GW (G₀W₀@r2SCAN) gives vacancy-ordered double perovskite rubidium hexaiodoplatinate a calculated band gap of 1.8 eV. In experiments on it, the band gap is 1.33 eV (powder).

DD-r2SCANH with spin-orbit coupling predicts that monoclinic In$_2$SeS (space group C2/c) has a calculated band gap of 0.9 eV.

r2SCAN+D4 predicts that AcHO (space group R-3m) has a volume of 17 Å³ per atom.

r2SCAN, averaged at 300 K gives monoclinic barium disulfide (BaS$_2$) (space group C2/c) a mean hole mass of 2.05 mₑ.

r²SCAN gives monoclinic GeSi$_2$O$_6$ (space group P2$_1$) a calculated least direct gap of 4.80 eV.

r2SCAN, of the electrons alone predicts that cubic Tl$_2$TeBr$_6$ (space group Fm-3m) has a birefringence of 0.000 and a refractive index of 2.261.

r²SCAN predicts that ilmenite-type calcium metaplumbate has a magnetic moment of 0.0 μB per atom.

r2SCAN+rVV10 predicts that rhombohedral K$_3$Ag$_3$Bi$_2$ (space group R-3m) has a density of 5.75 g/cm³, an energy above competing phases of 6 meV/atom and a cohesive energy of 2.48 eV/atom.

r2SCAN+rVV10 gives NbIrBa2O6 (space group Fm-3m) a formation energy of -2.7 eV per atom.

r2SCAN+rVV10 gives CuInTe2 (space group I-42d) a volume of 30 Å³ per atom. In experiments on it, the volume is 29.33 Å³/atom (diffraction).

r²SCAN predicts that PbCrSe2 (space group Cmcm) has a density-of-states mass of the electrons of 0.54 mₑ, an electron mass in the lightest direction of 0.32 mₑ, an electron mass in the heaviest direction of 1.40 mₑ, an electrons' distance to the next band at their edge of 0.36 eV, a density-of-states mass of the holes of 1.77 mₑ and a hole mass in the lightest direction of 0.49 mₑ.

anisotropic Eliashberg theory in PBEsol gives cubic RhCdSb (space group F-43m) a superconducting temperature by anisotropic Eliashberg theory of 2.7 K.